Simulation summary

PBEsol predicts that WTiSn2Se8 in C2/m (+1% biaxial strain in the (001) plane, other dimensions held) has a ΔE vs. the undeformed cell of 0.962 meV per atom and an average of the two in-plane principal stresses (tension taken as positive) of 0.656 GPa.
PET-OMAD-S (machine-learned potential) predicts that cubic In₂Ge₂S₇ in Fd3̄m (under 2 GPa pressure) has a volume of 19.7 Å³/atom.
SOGGA11 predicts that tetragonal Ni₂ZrSc₃ in P4/mmm has a density of states N(E) averaged over approximately EF ± 0.2 eV of 1.139 states/eV per atom.
PBEsol predicts that LaCo2 in Fd-3m (spins ferromagnetic) has a maximum atom-resolved spin moment of 0.075 Bohr magnetons.
rVV10 gives orthorhombic C₈O₄Se₂ in Pnnm (under 2 GPa pressure) a volume of 13.4 Å³/atom. As measured, C8O4Se2 (Pnnm) at ambient pressure has a volume of 15.39 Å³/atom (diffraction).
PBEsol gives Mn2PtPd in Pmmm (remark: not the ground state; without LO-TO splitting) a highest-frequency Γ mode without LO–TO splitting of 268 cm-1.
r²SCAN+D3(BJ) gives NbV2Sb in Ama2 a ΔEf of -0.29 eV/atom.
LDA predicts that MgHgSi2P4 in I-4 has a hole effective mass (harmonic mean over directions) of 0.348 m_e.
HISS predicts that monoclinic WMoTa₂Si₂C₆ in Cm ((001) in-plane biaxial strain of +2.4%, no out-of-plane cell relaxation) has a density of states N(E) averaged over approximately EF ± 0.4 eV of 0.254 states/eV per atom, a ΔE vs. the undeformed cell of 23.64 meV per atom and an average of the two in-plane principal stresses (tension taken as positive) of 12.36 GPa.
PBEsol predicts that triclinic Ta₂W in P1̄ has a density of states N(E) averaged over approximately EF ± 0.2 eV of 0.921 states/eV per atom.
MACE-MPA-0 (machine-learned potential) gives tetragonal Pd₆MnZn in P4/mmm (remark: without LO-TO splitting) a highest-frequency Γ mode without LO–TO splitting of 200 cm-1.
HSE06 predicts that monoclinic Mo₄VNb in P2₁/m (+2.4% biaxial strain parallel to (001)) (remark: doubtful) has a ΔE vs. the undeformed cell of 21.27 meV per atom.
MACE-MPA-0 (machine-learned potential) gives cubic BiSnCaBaO₆ in F4̄3m (under 9 GPa pressure) a volume of 14.5 Å³/atom.
PBEsol gives tetragonal CdNi₃ in I4/mmm (magnetic ordering: ferromagnetic) a magnetic moment of 0.22 μB/atom.
r2SCAN predicts that Ti2CrRuN4 in P-6m2 has a density of states N(E) averaged over approximately EF ± 0.2 eV of 0.599 states/eV per atom.
r2SCAN gives monoclinic NpSi₂ in C2/c (+3% biaxial strain parallel to (001)) a magnetic moment of 0.00 μB/atom.
HSE06 predicts that orthorhombic CrTi₃C₄ in Cmmm has a magnetic moment of 0.24 μB/atom.
LDA gives monoclinic AlCl₃ in P2₁/c (under 8 GPa pressure) a me* of 0.74 m_e.
TM predicts that Mn5Ni6Al in Immm has a density of states N(E) averaged over approximately EF ± 0.4 eV of 0.665 states/eV per atom, a spin polarisation in the vicinity of the Fermi level of -38.75 % and a maximum atom-resolved spin moment of 3.531 Bohr magnetons.
PET-OMat-S (machine-learned potential) gives LaScAl2O6 in P-3m1 (+0.5% uniaxial strain along [11-20]) a volume of 12.1 Å³/atom.
SCAN gives tetragonal In₂BaO₄ in I4/mmm a me* of 0.31 m_e.
PBEsol gives orthorhombic InScGe in Cmcm a Debye temperature from elastic constants of 274.9 K.
PBEsol predicts that Sc8ZrN6 in R-3 (at 1.5 GPa) has a density of states N(E) averaged over approximately EF ± 0.4 eV of 0.357 states/eV per atom.
r2SCAN gives 6H-Ta₂Ba₄O₉ in P6₃/m (under 4 GPa pressure) (remark: doubtful) a hole effective mass (harmonic mean over directions) of 2.552 m_e.